At the DFT-LDA level, magnesium zinc oxide (Mg₂ZnO₃) in I4/mmm, No. 139 (+2.4% uniaxial strain along [110]) shows a theoretical E_g of 2.42 eV.
At the HSE06 hybrid DFT level, intermetallic Zr₆InZn in Pm3̄, No. 200 shows a formation enthalpy of -0.17 eV atom⁻¹.
According to DFT-LDA, chromium silver telluride (CrAg₃Te₄) in P4̄3m, No. 215 (remark: without LO-TO splitting) has a highest-frequency Γ mode without LO–TO splitting of 235 cm-1.
According to r²SCAN+rVV10, sodium cadmium gallium oxide (NaCd₂GaO₄) in I4̄2m, No. 121 (remark: doubtful: it relaxed to a cell whose proportions differ from the given one's by over 8%) has a harmonic mean of the directional hole effective masses of 0.655 m0.
According to PET-OMAD-S (machine-learned potential), KMg₄SbBi₂ in P4/mmm, No. 123 (+2.4% uniaxial strain along [001], other dimensions held) (remark: without LO-TO splitting) has a highest-frequency Γ mode without LO–TO splitting of 254 cm-1.
At the HSE06 hybrid DFT level, MgZn2WN4 in I-42m (remark: doubtful: it includes the strain energy of another functional's geometry) shows a formation enthalpy of -0.51 eV atom⁻¹.
At the HSE06 hybrid DFT level, intermetallic ZnZr₂Sn in I4/mmm, No. 139 shows a density of states N(E) averaged over approximately E_F ± 0.2 eV of 0.487 states/eV per atom, an avg. Fermi velocity v_F of 5.377 10⁵ m/s, a Voigt–Reuss–Hill shear modulus of 57.20 GPa, a Young's modulus E in the Hill approximation of 145.6 GPa, a c11 of 151.8 GPa and a c12 of 87.88 GPa.
According to GAM, La₂Zn₂PSbO₂ in P4mm, No. 99 (+3% uniaxial strain along [100]) (remark: without LO-TO splitting) has a highest-frequency Γ mode without LO–TO splitting of 376 cm-1.
According to r2SCAN meta-GGA, tantalum niobium nitride (Ta₂NbN₃) in P6̄2c, No. 190 has a density of states N(E) averaged over approximately E_F ± 0.4 eV of 0.100 states/eV per atom.
At the HSE06 hybrid DFT level, yttrium zinc antimonide (Y₂ZnSb₄) in P4̄m2, No. 115 shows a density of states N(E) averaged over approximately E_F ± 0.2 eV of 0.252 states/eV per atom.
At the r²SCAN+rVV10 level, cadmium tin antimonide (CdSnSb₂) in I4̄2d, No. 122 (-1.2% biaxial strain in the (100) plane) shows an atomic volume of 34.0 Å³/atom.
According to r2SCAN meta-GGA, gold indium telluride (AuInTe₂) in I4̄2d, No. 122 (remark: without LO-TO splitting) has a highest-frequency Γ mode without LO–TO splitting of 164 cm-1.
According to r2SCAN meta-GGA, intermetallic AuPd₂In in P4/mmm, No. 123 has a volumetric mass density of 13.06 g/cm^3, a mean NN distance of 2.840 Å, a unit-cell edge length a of 4.144 Å, a unit-cell parameter c of 3.884 Å and an average of the 12 shortest interatomic distances from the Pd site of 2.870 Å.
According to HSE06 hybrid DFT, Au3Cu in Pm-3m (-3% uniaxial strain along [111]) has a longitudinal stress in uniaxial tension (+) or compression (−) of -3.209 GPa.
According to r2SCAN meta-GGA, intermetallic PrIrPt in Imma, No. 74 has a density of states N(E) averaged over approximately E_F ± 0.2 eV of 0.924 states/eV per atom, a DOS spin polarization near E_F of 38.72 % and a largest single-site spin moment (m_max) of 1.995 μ_B.
According to DD-RSH-CAM, RbAuICl in R3m, No. 160 has a theoretical smallest direct gap of 6.707 eV.
At the r2SCAN meta-GGA level, B2 ruthenium aluminide in Pm3̄m, No. 221 (-3% uniaxial strain along [111]) shows a ρ(300 K) of 6.7 μΩ-cm. Experiment gives unstrained RuAl (Pm-3m) a resistivity of 14.3 μΩ cm (polycrystal, 300 K, van der Pauw).
According to HSE06 hybrid DFT, intermetallic Ni₂AgGa in I4/mmm, No. 139 (remark: without LO-TO splitting) has a highest-frequency Γ mode without LO–TO splitting of 244 cm-1.
At the r2SCAN meta-GGA level, AgBO2 in I-42d shows a lowest optical phonon frequency at Γ (imaginary shown as negative) of 108.1 cm-1, a directionally averaged lattice thermal conductivity κ_L at 300 K of 8.382 W/m·K, a phonon thermal conductivity κ_ph in the plane normal to c at 300 K of 8.496 W/m·K, a c-axis κ_lat at 300 K of 8.152 W/m·K and an average lattice thermal conductivity of the isotopically pure crystal at 300 K of 8.480 W/m·K.
At the DFT (PBEsol) level, L12 ZrRh₃ (+2.4% biaxial strain in the (111) plane) shows an atomic volume of 15.4 Å³/atom. In the lab, unstrained ZrRh3 (Pm-3m) shows a volume of 15.06 Å³/atom (diffraction).
According to rVV10, tungsten diphosphide in Cmc2₁, No. 36 (+2.25% shear strain between [010] and [100]) has a density of states N(E) averaged over approximately E_F ± 0.2 eV of 0.182 states/eV per atom.
At the MS2 level, Sr₆SnGeNF in F4̄3m, No. 216 (remark: doubtful: the gap is so narrow that the bands may be crossed or inverted) shows a theoretical smallest direct gap of 0.142 eV.
At the r2SCAN meta-GGA level, NbTaCN in P31m, No. 157 shows a ρ(300 K) of 60.3 μΩ-cm.
At the PET-OMat-S (machine-learned potential) level, Mg6Te5S in P31m shows a Voigt–Reuss–Hill shear modulus of 12.98 GPa, a Young's modulus E in the Hill approximation of 34.80 GPa, a highest phonon frequency at q = 0 for the cell used in the calculation of 304.5 cm-1, a mixing enthalpy with respect to P63mc MgTe and P63mc MgS of 14.32 meV/atom, a Poisson's ratio (Voigt–Reuss–Hill average) of 0.340 and a longitudinal sound velocity v_l (polycrystalline) of 3.916 km/s.